Formula & Space group & Case & Method & Theoretical smallest direct gap [eV] & observed \\
\hline
BaSrCd4O6 & C2/m & - & evGW0@PBEsol & 1.897 & - \\
ordered Mg$_{0.5}$Zn$_{0.5}$O & #12 & -3% biaxial strain in the (001) plane & HSE06 & 4.244 & Mg0.5Zn0.5O (alloy, P63mc): band gap = 4.5 eV (film) \\
Sc$_{2}$Mg$_{2}$S$_{3}$Te$_{2}$ & #164 & on the lattice of Mg2Al2S3Te2 & HSE06+D3 & 2.393 & - \\
Ba2LaAcO4Cl2 & Amm2 & - & HSE06 & 4.542 & - \\